Crystal & Space group & System & lab value & Method & Result \\
\hline
SiCl3 & R-3 & -0.8% biaxial strain in the (0001) plane & - & HSE06+D3 & lattice constant a 6.363 Å; lattice constant c 21.28 Å; density 1.795 g/cm³; mean distance to the nearest neighbour 2.027 Å; shortest distance from Cl to its first shell of neighbours 2.027 Å; longest distance from Cl to its first shell of neighbours 2.027 Å \\
Ga2Al3P5 & Cm & uniaxial [100] strain of +1.5% & - & r2SCAN & lattice constant a 13.00 Å; lattice constant b 3.860 Å; lattice constant c 9.476 Å; density 3.029 g/cm³; mean distance to the nearest neighbour 2.368 Å; shortest distance from Al to its first shell of neighbours 2.366 Å \\
TiBiO3 & Pm-3m & - & - & r2SCAN & lattice constant a 3.938 Å; density 8.287 g/cm³; mean distance to the nearest neighbour 2.132 Å \\
tetradymite (Bi2Te2S) & R-3m & - & a = 4.238, c = 29.589 Å (tetradymite), density = 7.3 g/cm³ (tetradymite) & HSE06+D3 & lattice constant a 4.239 Å; lattice constant c 30.31 Å; density 7.448 g/cm³; mean distance to the nearest neighbour 3.005 Å; shortest distance from Te to its first shell of neighbours 3.016 Å; longest distance from Te to its first shell of neighbours 3.016 Å \\
Sn3GeSe4 & R3m & - & - & r2SCAN & lattice constant a 8.411 Å; lattice constant c 10.62 Å; density 5.702 g/cm³; mean distance to the nearest neighbour 2.730 Å; shortest distance from Ge to its first shell of neighbours 2.612 Å; longest distance from Ge to its first shell of neighbours 2.612 Å \\
TiSnS2Se2 & C2/m & under biaxial strain of +1.6% in the (100) plane & - & r²SCAN+rVV10 & lattice constant a 13.37 Å; lattice constant b 3.645 Å; lattice constant c 6.476 Å; density 4.655 g/cm³; mean distance to the nearest neighbour 2.525 Å; shortest distance from Ti to its first shell of neighbours 2.474 Å \\
Cu2ZnSnS4 & I-42m & +2.25% uniaxial strain along [110] & unstrained Cu2ZnSnS4 (kesterite, I-42m): a = 5.427, c = 10.848 Å (powder, X-ray diffraction), density = 4.567 g/cm³ (powder, X-ray density, X-ray diffraction) & HSE06 & lattice constant a 5.487 Å; lattice constant c 10.78 Å; density 4.497 g/cm³; mean distance to the nearest neighbour 2.344 Å; shortest distance from S to its first shell of neighbours 2.328 Å; longest distance from S to its first shell of neighbours 2.426 Å \\
PbCdSn2TeSe3 & Pmmm & - & - & r2SCAN & lattice constant a 4.305 Å; lattice constant b 6.045 Å; lattice constant c 8.589 Å; density 6.846 g/cm³; mean distance to the nearest neighbour 2.982 Å \\
CoIn2 & Fddd & at 5 GPa & CoIn2 (CuMg2 type, Fddd) at ambient pressure: density = 8.68 g/cm³; CoIn2 (Fddd): a = 5.3, b = 9.405, c = 17.858 Å (295 K, X-ray diffraction, on the paper's own axes) & r2SCAN & lattice constant a 5.102 Å; lattice constant b 9.304 Å; lattice constant c 17.42 Å; density 9.271 g/cm³; mean distance to the nearest neighbour 2.622 Å; shortest distance from Co to its first shell of neighbours 2.614 Å \\
MgSnP2O8 & C2/m & -0.5% biaxial strain in the (010) plane & - & r2SCAN & lattice constant a 7.869 Å; lattice constant b 5.273 Å; lattice constant c 6.506 Å; density 4.097 g/cm³; mean distance to the nearest neighbour 1.603 Å; shortest distance from Mg to its first shell of neighbours 1.955 Å \\
C8H18N2Te4 & C2/m & under biaxial strain of -1.5% in the (100) plane & - & r²SCAN+D3(BJ) & lattice constant a 16.29 Å; lattice constant b 7.366 Å; lattice constant c 7.297 Å; density 2.481 g/cm³; mean distance to the nearest neighbour 1.229 Å; shortest distance from H to its first shell of neighbours 1.055 Å \\
Ta2PdS6 & C2/m & - & a = 11.787, b = 3.272, c = 9.971 Å (diffraction, on the paper's own axes) & r²SCAN+D3(BJ) & lattice constant a 11.83 Å; lattice constant b 3.277 Å; lattice constant c 9.965 Å; density 6.292 g/cm³; mean distance to the nearest neighbour 2.399 Å; β of the conventional cell 115.5 ° \\
K3Ag3SbAs & R3m & under 4.5 GPa pressure & - & HSE06 & lattice constant a 5.851 Å; lattice constant c 21.23 Å; density 5.048 g/cm³; mean distance to the nearest neighbour 2.865 Å; shortest distance from K to its first shell of neighbours 3.156 Å; longest distance from K to its first shell of neighbours 4.039 Å \\
Ta2Nb2VN5 & P-6m2 & +3% biaxial strain in the (0001) plane & - & r2SCAN & lattice constant a 3.003 Å; lattice constant c 14.04 Å; density 10.13 g/cm³; mean distance to the nearest neighbour 2.223 Å; shortest distance from V to its first shell of neighbours 2.177 Å; longest distance from V to its first shell of neighbours 2.177 Å \\
AgCuAu3Sn3 & P3m1 & - & - & r2SCAN & lattice constant a 4.228 Å; lattice constant c 10.96 Å; density 10.95 g/cm³; mean distance to the nearest neighbour 2.721 Å; shortest distance from Ag to its first shell of neighbours 2.805 Å; longest distance from Ag to its first shell of neighbours 2.814 Å \\
Be2SnGePAs3 & P1 & under 0.5 GPa pressure & - & HSE06 & lattice constant a 5.428 Å; lattice constant b 5.431 Å; lattice constant c 6.667 Å; density 4.801 g/cm³; mean distance to the nearest neighbour 2.265 Å; shortest distance from Ge to its first shell of neighbours 2.356 Å \\
Ag2HgSiSe3Te & Cm & - & - & PBEsol & lattice constant a 8.492 Å; lattice constant b 8.344 Å; lattice constant c 7.248 Å; density 6.368 g/cm³; mean distance to the nearest neighbour 2.454 Å; β of the conventional cell 124.8 ° \\
Ba4CoNi3Ga8 & Cm & - & - & r2SCAN & lattice constant a 8.172 Å; lattice constant b 14.18 Å; lattice constant c 6.372 Å; density 6.373 g/cm³; mean distance to the nearest neighbour 2.640 Å; β of the conventional cell 108.7 ° \\
Ca2Au4Zn3Ga & P-4m2 & - & - & r2SCAN & lattice constant a 4.238 Å; lattice constant c 11.15 Å; density 9.404 g/cm³; mean distance to the nearest neighbour 2.700 Å; shortest distance from Zn to its first shell of neighbours 2.515 Å; longest distance from Zn to its first shell of neighbours 2.628 Å \\
Sr2CuO3 & Immm & - & a = 12.72, b = 3.904, c = 3.496 Å (orthorhombic chain cuprate, powder X-ray diffraction, on the paper's own axes) & r2SCAN & lattice constant a 3.516 Å; lattice constant b 3.934 Å; lattice constant c 12.62 Å; density 5.456 g/cm³; mean distance to the nearest neighbour 2.138 Å; shortest distance from Sr to its first shell of neighbours 2.513 Å \\
CH3GeNO & Pnma & under 4 GPa pressure & CH3GeNO (Pnma): a = 8.01, b = 6.67, c = 6.97 Å (single crystal, 178 K, single-crystal X-ray diffraction, on the paper's own axes) & HSE06+D3 & lattice constant a 7.501 Å; lattice constant b 5.986 Å; lattice constant c 6.521 Å; density 2.669 g/cm³; mean distance to the nearest neighbour 1.367 Å; shortest distance from Ge to its first shell of neighbours 1.503 Å \\
Ge2Sb2Se5 & P-3m1 & uniaxial [1-100] strain of +0.5% & - & rev-vdW-DF2 & lattice constant a 4.022 Å; lattice constant c 32.64 Å; density 5.707 g/cm³; mean distance to the nearest neighbour 2.775 Å; shortest distance from Ge to its first shell of neighbours 2.647 Å; longest distance from Ge to its first shell of neighbours 2.834 Å \\
HfZr2Ti2O10 & R3m & - & - & r2SCAN & lattice constant a 3.539 Å; lattice constant c 42.48 Å; density 6.669 g/cm³; mean distance to the nearest neighbour 2.098 Å; shortest distance from Ti to its first shell of neighbours 1.962 Å; longest distance from Ti to its first shell of neighbours 2.136 Å \\
Cd3Zn2S5 & I-4m2 & - & - & r2SCAN & lattice constant a 3.992 Å; lattice constant c 28.78 Å; density 4.550 g/cm³; mean distance to the nearest neighbour 2.429 Å \\